Compound	Space group	System	Theory	Remark	Result	experiment
Fe4N	Pm-3m	-	LDA (VWN)	-	net magnetization 1.44 μB per atom	saturation moment per atom = 1.8 μB (γ', 0 K)
Ga3AlN2P2	P3m1	+1.6% biaxial strain in the (0001) plane	PBEsol	-	cell volume per atom 15.8 Å^3/atom	-
CuPtCo	P3m1	+0.8% biaxial strain in the (0001) plane	MACE-MPA-0 (machine-learned potential)	-	strain energy Es 1.916 meV per atom; ⟨σ∥⟩ (tension positive) 2.844 GPa	-
α-PbO2-type SnO2	-	-	optB86b-vdW	-	computed VBM–CBM gap 1.14 eV	SnO2 (Pbcn): band gap = 3.74 eV (film, optical transmission)
Ni3PdSi4	R3	-	PBE	-	computed VBM–CBM gap 0.00 eV	-
Sn2Ba2Se3Te3	Cm	-	PBE	-	ΔHf -0.89 eV atom⁻¹	-
Bi4In3Ag5	Pmm2	-	PBEsol	-	ΔHf 0.08 eV atom⁻¹	-
Al2WTi	I4/mmm	-	r²SCAN	-	density of states within about 0.2 eV of the Fermi energy 0.486 states/eV per atom; mean carrier speed at the Fermi energy 4.557 10⁵ m/s	-
NiPtCoFe	Pmmm	-	PET-OMat-S (machine-learned potential)	without LO-TO splitting	highest-frequency Γ mode without LO–TO splitting 240 cm⁻¹	-
Fe2Co3Pt	Cmmm	-3% biaxial strain in the (001) plane	PET-OMat-S (machine-learned potential)	-	cell volume per atom 12.2 Å^3/atom	-
NaBS2	P21/c	+2.25% biaxial strain in the (001) plane	PBEsol	-	lattice parameter along the a axis 7.392 Å; unit-cell parameter b 5.581 Å; cell parameter along the c axis 10.69 Å; mass per unit volume 1.605 g/cm^3; avg. NN distance rNN 2.041 Å; shortest bond length from B to its first coordination sphere 1.784 Å	-
ScTaO4	Pnc2	-1.6% uniaxial strain along [001]	MACE-MPA-0 (machine-learned potential)	-	lowest zone-centre optic mode frequency (negative when imaginary) 124.2 cm⁻¹	-